Computed values

Calculations on β-Y2NCl3 with r2SCAN yield a static εr of 8.
Calculations on Y2Se3 in No. 15 with r2SCAN yield a static εr of 16.
Calculations on PbIn2I4 in No. 12 with PBEsol yield a static εr of 17.
With PBEsol, we obtain for α-ZnP2 in P43212 (+1% biaxial strain in the (001) plane) a static εr of 11. Measurements on unstrained ZnP2 (P21/c) find a static permittivity of 9.1 (along a).
Calculations on KGeO6I in No. 149 (-1.2% [1-100] uniaxial strain) with r2SCAN yield a static εr of 7.
With PBEsol, we obtain for Ga3Sc2N5 in No. 44 a static εr of 12.
With r2SCAN, we obtain for NaScPb2O6 in R3 (+1% biaxial strain in the (10-10) plane) a static εr of 16.
With BLYP, we obtain for HfK2H6 in No. 189 (+1.5% (0001) biaxial strain) a static εr of 8.
With PBEsol, we obtain for InGaAl4P2As4 in Cm (+3% biaxial strain in the (100) plane) (remark: doubtful) a static εr of 13.
Calculations on Al4Ca2Se3S5 in No. 1 with r2SCAN yield a static εr of 11.
With PBEsol, we obtain for Ca4AsSeSCl in No. 119 (-1% [100] uniaxial strain) (remark: doubtful) a static εr of 13.
With PBEsol, we obtain for RbCd2BO3BrCl in R3 a static εr of 6.
With LDA, we obtain for AgGaS2 in P3m1 (remark: doubtful) a static εr of 29. In experiments on AgGaS2 (I-42d), the static permittivity is 8.41 (average over crystal directions).
Calculations on PtK2Se2 in No. 36 (lattice fixed to that of K2PtS2) with PBEsol yield a static εr of 9.
With PBEsol, we obtain for Hf2TiO6 in C2/m a static εr of 23.
With PBEsol, we obtain for Ag2Sr2S2Se in No. 12 (remark: doubtful) a static εr of 14.
Calculations on ZnSe in No. 160 with PBEsol (remark: doubtful) yield a static εr of 10. Experimentally, ZnSe (F-43m) has a static permittivity of 8.66.
With r2SCAN, we obtain for SrIn2I4 in C2/m (at 1 GPa) a static εr of 13.
Calculations on Mg3CaH4N4 in No. 3 with PBEsol yield a static εr of 9.
With r2SCAN, we obtain for MgCdZn2S4 in Cm (+0.8% biaxial strain in the (001) plane) a static εr of 8.
Calculations on AlMg2LiTe4 in No. 121 (at 1.5 gigapascals) with PBEsol yield a static εr of 8.
Calculations on IrPbKH6 in No. 156 with r2SCAN yield a static εr of 22.
With r2SCAN, we obtain for two-layer pseudowollastonite (CaSiO3) (+2.4% [001] uniaxial strain, lateral dimensions fixed) a static εr of 10. In the lab, unstrained CaSiO3 (α, C2/c) shows a static permittivity of 6.82 (ceramic, at microwave frequency).
Calculations on Zn3Cd2S2Se3 in No. 44 (+1.5% biaxial strain parallel to (001), zero out-of-plane strain) with PBEsol (remark: doubtful) yield a static εr of 11.